Q: What does r²SCAN give for monoclinic NiCuLa2O5 (space group C2/c)?
A: The formation energy from the elements is -2.45 eV atom⁻¹.

Task: estimate the LAK result for half-Heusler MgLiP.
Answer: formation energy from the elements -0.87 eV atom⁻¹

Task: estimate the r²SCAN result for monoclinic Cd2Ba3As4 (space group C2/m).
Answer: formation energy from the elements -1.05 eV atom⁻¹

Q: What does r²SCAN give for orthorhombic CuSi2N3 (space group Imm2)?
A: The formation energy from the elements is -0.85 eV atom⁻¹.

Task: estimate the r²SCAN+U result for triclinic V2CuO6 (space group P-1).
Answer: formation energy from the elements -2.00 eV atom⁻¹

Q: What does r²SCAN give for orthorhombic CaSr2As2 (space group Cmc21)?
A: The formation energy from the elements is -1.35 eV atom⁻¹.

Task: estimate the r²SCAN+rVV10 result for tetragonal FeKTe2 (space group I-4m2).
Answer: formation energy from the elements -0.54 eV atom⁻¹

In the lab, Zn3As2 (I41/acd) shows a formation enthalpy of -136.4 kJ/mol (emf of a molten-salt cell).
Q: What does HSE06 give for tetragonal Zn3As2 (space group P42/nmc)?
A: The formation energy from the elements is -0.23 eV atom⁻¹.